In experiments on ThSi (Pnma), the volume is 24.08 Å³/atom (diffraction). r²SCAN+D4 gives ThSi (Pnma) a mean atomic volume of 24.1 A^3/atom. RPBE gives rhombohedral CsGeCl3 (R3m) (remark: it relaxed far from the starting structure) a mean atomic volume of 44.0 A^3/atom.